Simulation summary

Compound & Space group & System & Theory & Remark & Result & observed \\
\hline
HfCaCl$_6$ & R-3 & - & DFT (LDA) & - & modulus of rigidity (Hill average) 14.95 GPa; E$_{VRH}$ 38.89 GPa; C$_{11}$ 53.26 GPa; C$_{12}$ 19.64 GPa; C$_{13}$ 23.92 GPa & - \\
Pt$_2$CoMo & P4/mmm & - & DFT (LDA) & doubtful: it includes the strain energy of another functional's geometry & E$_f$ -0.11 eV/atom & - \\
In$_4$NP$_2$As & Pm & biaxially strained by -3% in the (100) plane, cell otherwise fixed & PET-OMat-S (machine-learned potential) & - & ΔE vs. the undeformed cell 22.29 meV per atom; average in-plane stress (σ$_{xx}$ + σ$_{yy}$)/2 (tensile > 0) -5.279 GPa & - \\
Sc$_3$S$_4$ & C2/m & (010) in-plane biaxial strain of -2.25% & DFT-r2SCAN & - & volume 19.5 Å^3/atom & - \\
RuNi5 & Cmmm & - & PET-OMat-S (machine-learned potential) & - & modulus of rigidity (Hill average) 90.67 GPa; E$_{VRH}$ 235.2 GPa; Poisson's ratio from the Hill-averaged bulk and shear moduli 0.297; aggregate compressional wave velocity V$_P$ 5.705 km/s; shear sound speed (polycrystalline) 3.066 km/s; Debye temperature from elastic constants 453.9 K & - \\
Au$_3$PdSr$_4$ & Pmm2 & - & DFT-r2SCAN & - & E$_f$ -0.78 eV/atom & - \\
Nb$_4$BaO$_6$ & P4/mmm & - & DFT (LDA) & - & electronic density of states near the Fermi level (within about 0.4 eV) 0.266 states/eV per atom & - \\
Al$_2$Ir$_2$FeMnTa$_2$ & P-4m2 & - & MACE-MPA-0 (machine-learned potential) & - & modulus of rigidity (Hill average) 90.18 GPa; E$_{VRH}$ 240.0 GPa; C$_{11}$ 381.0 GPa; C$_{12}$ 126.6 GPa; C$_{13}$ 200.7 GPa; C$_{33}$ 311.2 GPa & - \\
GaInS$_3$ & Cmc2$_1$ & (010) in-plane biaxial strain of -1.2% & HSE06+D3(BJ) & - & calculated band gap E$_g$ 2.98 eV & unstrained GaInS3 (P61): band gap = 2.73 eV (imaging spectroscopic ellipsometry) \\
Ge2SiN4 & Fd-3m & -0.75% biaxial strain in the (001) plane & DFT (LDA) & - & volume 9.0 Å^3/atom & - \\
BiNa$_2$Rb & Pmmn & - & DFT-r2SCAN & - & modulus of rigidity (Hill average) 6.79 GPa; E$_{VRH}$ 17.01 GPa; Poisson's ratio from the Hill-averaged bulk and shear moduli 0.252; aggregate compressional wave velocity V$_P$ 2.365 km/s; shear sound speed (polycrystalline) 1.362 km/s & - \\
WPbBa$_2$O$_6$ & C2/m & - & DD-RSH-CAM & - & calculated band gap E$_g$ 3.30 eV & - \\